tetragonal CrTiSr₂O₆ (space group P4/mmm, no. 123)
functional: SevenNet-0 (machine-learned potential)
second-order elastic constant C44: 79.16 GPa

Cd4SSeTe2 (space group P3m1)
functional: MACE-MPA-0 (machine-learned potential)
second-order elastic constant C44: 11.03 GPa
ν_VRH: 0.344
polycrystalline longitudinal elastic wave velocity v_l: 3.256 km s⁻¹
aggregate shear-wave velocity V_S: 1.589 km s⁻¹
Debye temperature (elastic): 166.6 K

hexagonal TaZr₂C (space group P6₃/mmc, no. 194)
functional: SevenNet-0 (machine-learned potential)
second-order elastic constant C44: 8.81 GPa

trigonal GaInAs₂ (space group P3m1, no. 156)
functional: r2SCAN
second-order elastic constant C44: 28.59 GPa
ν_VRH: 0.265
Vickers hardness (empirical model): 5.268 GPa
polycrystalline longitudinal elastic wave velocity v_l: 4.488 km s⁻¹
aggregate shear-wave velocity V_S: 2.537 km s⁻¹
Debye temperature (elastic): 285.0 K

tetragonal NiCo₂Fe₃ (space group P4/mmm, no. 123)
functional: MEAM (force field)
second-order elastic constant C44: 140.0 GPa
ν_VRH: 0.353

InBi (space group P63mc)
functional: MACE-MPA-0 (machine-learned potential)
second-order elastic constant C44: 11.53 GPa
ν_VRH: 0.336
polycrystalline longitudinal elastic wave velocity v_l: 2.689 km s⁻¹
aggregate shear-wave velocity V_S: 1.337 km s⁻¹
Debye temperature (elastic): 131.4 K
measured: InBi (P4/nmm): Debye temperature = 139.8 K (calorimetric, low-temperature specific heat)

tetragonal TiZrMg₂O₆ (space group P4/mmm, no. 123)
functional: MACE-MPA-0 (machine-learned potential)
second-order elastic constant C44: 43.40 GPa

fluorite-type lanthanum dihydride (space group Fm-3m, no. 225)
functional: PBE
second-order elastic constant C44: 47.22 GPa
ν_VRH: 0.272
polycrystalline longitudinal elastic wave velocity v_l: 4.553 km s⁻¹
aggregate shear-wave velocity V_S: 2.549 km s⁻¹
Debye temperature (elastic): 341.9 K
measured: Debye temperature = 243 K